DFT results

r2SCAN+D3(BJ) run on As3I4PTe4 in P3m1 finished: volume = 31.4 A^3/atom
DFT-HSE06 run on rubidium hexafluoroantimonate (RbSbF6) in R-3 finished: volume = 26.2 A^3/atom
HSE03 run on CGaLa3 in Pm-3m finished: volume = 28.1 A^3/atom
DFT-HSE06 run on YAg2Ga2 in Fmmm finished: volume = 19.9 A^3/atom
DFT-r2SCAN run on Mg2CdZn2S5 in I-4m2, +3% biaxial strain in the (001) plane finished: volume = 22.3 A^3/atom
DFT-r2SCAN run on kesterite-type CZTS, +2.4% biaxial strain in the (001) plane finished: volume = 20.2 A^3/atom [measured: unstrained Cu2ZnSnS4 (I-4): volume = 20.02 Å³/atom (293 K, diffraction)]
DFT-r2SCAN run on Be4O3Se in P-43m finished: volume = 9.2 A^3/atom
HISS run on AlMgSr in P4/nmm finished: volume = 29.8 A^3/atom
DFT-PBEsol run on Pb3Pt5 in Cmmm finished: volume = 18.5 A^3/atom
PET-OMAD-S+D3(BJ) (machine-learned potential) run on Mo2S7SeW2 in P3m1 finished: volume = 16.7 A^3/atom
DFT-PBEsol run on SeTa3 in Pm-3n finished: volume = 16.8 A^3/atom
DFT-r2SCAN run on Hg3MgSSe3 in Pm finished: volume = 27.8 A^3/atom
DFT-PBEsol run on VSiW in I4mm finished: volume = 13.6 A^3/atom
DFT-r2SCAN run on MgO3V in Cmcm, -2% uniaxial strain along [001] finished: volume = 13.7 A^3/atom [measured: unstrained MgO3V (Cmmm): volume = 13.88 Å³/atom (diffraction)]
optPBE-vdW run on Au2GeHgS2Te2 in C2 finished: volume = 29.6 A^3/atom
PET-OMat-S (machine-learned potential) run on F6NiSc in R-3, at 6 GPa finished: volume = 11.7 A^3/atom
DFT-PBEsol run on CdMg4STe4 in Imm2 finished: volume = 31.2 A^3/atom
r2SCAN+D4 run on B4Ga3P7 in I-4m2, -1% biaxial strain in the (100) plane finished: volume = 14.6 A^3/atom
DFT-PBEsol run on CaCdCu4O6 in Pmm2, +1.5% biaxial strain in the (100) plane finished: volume = 12.2 A^3/atom
DFT-r2SCAN run on AgCuSb in F-43m finished: volume = 19.5 A^3/atom
DFT-PBEsol run on HfNb3C4 in Cmmm finished: volume = 11.3 A^3/atom
DFT-r2SCAN run on Cd2HN in R-3m finished: volume = 13.6 A^3/atom
BEEF-vdW run on silver thiophosphate (Ag3PS4) in I-42m finished: volume = 22.9 A^3/atom [measured: Ag3PS4 (Pmn21): volume = 21.32 Å³/atom (diffraction)]
DFT-HSE06 run on Li4Sr3SnGeN6 in Cm finished: volume = 13.6 A^3/atom